Simulation summary

Within LDA, ordered AlSe<sub>0.75</sub>S<sub>0.25</sub> (No. 156) is found to have a harmonic average of the effective mass of holes over crystal directions of 0.408 m_0.
AlBiO3 (R-3) (+1.2% biaxial strain in the (0001) plane) was studied in PBE+D3(BJ), where its atomic volume equals 14.0 Å^3/atom.
Within PBEsol, Mn (Fmmm) (at 15 GPa) is found to have a density of electronic states g(E) within roughly 0.4 eV on either side of the Fermi level of 1.748 states/eV per atom and a maximum site-projected spin moment of 1.064 Bohr magnetons. Measurements on Mn (α-Mn, I-43m) at ambient pressure find an ordered moment of 1.9 μB (for Mn, first of four inequivalent Mn sites).
silicon dioxide (No. 154) (under 9 GPa pressure) was studied in PBE0@PBE, where its computed E<sub>g</sub> (direct) equals 9.052 eV. Experiment gives SiO2 (P42/mnm) at ambient pressure an optical gap of 8.75 eV (single crystal, 290 K, optical absorption threshold).
Within r2SCAN, AuCl<sub>6</sub>K<sub>2</sub>Sb (No. 225) is found to have a ρ of 3.424 g/cc, a ⟨d<sub>NN</sub>⟩ of 2.857 Å, a cell parameter a of 10.57 Å and a ⟨d⟩ from the Au site to its 6 NNs of 2.653 Å.
ordered Cd<sub>0.25</sub>Hg<sub>0.25</sub>Zn<sub>0.5</sub>Se (No. 156) (-1% biaxial strain parallel to (11-20)) was studied in HSE06@PBE, where its computed E<sub>g</sub> (direct) equals 0.889 eV.
SnTaSe2Te2 (Cm) was studied in PBE+D3(BJ), where its E<sub>form</sub> equals -0.33 eV atom⁻¹.
zirconium mononitride (No. 194) was studied in LDA (remark: without LO-TO splitting), where its top zone-centre optical mode equals 659 cm-1.